{"formula": "orthorhombic ordered AlAs₀.₇₅Sb₀.₂₅", "sg": "Amm2", "xc": "r²SCAN", "remark": "doubtful: it includes the strain energy of another functional's geometry", "ΔHf [eV/atom]": -0.50}
{"formula": "orthorhombic Cs₂SiAsP", "sg": "Ima2", "xc": "PBEsol", "average volume per atom [Å³ per atom]": 33.5}
{"formula": "LiCdSn", "sg": "P63/mmc", "case": "Zn substituting for Sn, 8.33% Zn", "xc": "PBEsol", "near-Fermi-level density of states (DOS, window half-width ≈ 0.4 eV) [states/eV per atom]": 0.286}
{"formula": "IrCo₂Ni", "case": "thin (100)-oriented layer, about 10 Å thick ({100} on the underlying tetragonal axes), with Rh for the outermost Co", "xc": "r²SCAN", "magnetic moment [μ_B/atom]": 1.28}
{"formula": "tetragonal CsTlClI", "sg": "P4mm", "case": "(110) slab, 6.8 Å film", "xc": "HSE06@PBE", "ionization energy [eV]": 5.32}
{"formula": "monoclinic HfZrTiNi₃Sn₃", "sg": "Cm", "xc": "PBE", "directionally averaged hole effective mass (harmonic mean) [m_e]": 0.704, "formation energy referenced to the Imm2 phases of HfZr₂Ni₃Sn₃ and HfTi₂Ni₃Sn₃ [meV/atom]": 5.491}
{"formula": "FeB-type titanium monosilicide", "sg": "Pnma", "case": "(100) slab, 9.7 Å film", "xc": "PBEsol", "work function Φ [eV]": 3.01}
{"formula": "tetragonal Ti₂Ag", "sg": "I4/mmm", "case": "(001) slab, 11.9 Å film", "xc": "EAM (force field)", "surface energy [J m⁻²]": 1.65}
{"formula": "monoclinic ordered NaGa₀.₅Al₀.₅O₂", "sg": "C2/m", "xc": "PBEsol", "lattice parameter a [Å]": 10.78, "cell parameter along the b axis [Å]": 2.931, "length of lattice vector c [Å]": 5.087}
{"formula": "rhombohedral NiPd", "sg": "R3̄m", "xc": "PET-OMat-S (machine-learned potential)", "average volume per atom [Å³ per atom]": 13.3}
{"formula": "orthorhombic ordered Hf₀.₅Zr₀.₅O₂", "sg": "Cmmm", "case": "(100) slab, 13.7 Å film", "xc": "PBEsol", "electron affinity χ [eV]": 3.80}
{"formula": "trigonal InBPSb", "sg": "P3m1", "case": "(112̄0) slab, 3.9 Å film", "xc": "PBE", "electron affinity χ [eV]": 4.22}
{"formula": "tetragonal GdBi₂O₄Cl", "sg": "P4/mmm", "xc": "MACE-MPA-0 (machine-learned potential)", "average volume per atom [Å³ per atom]": 17.6, "measured": "volume = 16.75 Å³/atom (diffraction)"}
{"formula": "orthorhombic Y₂Sc₃N₅", "sg": "Immm", "case": "Si_N defect (next to 4 Sc and 2 Y), 1 in 15", "xc": "LDA", "remark": "doubtful: it includes the strain energy of another functional's geometry", "ΔE_sub [eV]": 6.78}
{"formula": "monoclinic ScVAs₂Br₂", "sg": "Pm", "case": "2D slab, 1 layer", "xc": "LDA", "computed direct gap Eg,dir [eV]": 0.686}
{"formula": "rhombohedral In₂CuIrSn₂", "sg": "R3̄m", "xc": "MACE-MPA-0 (machine-learned potential)", "ΔHf [eV/atom]": -0.10}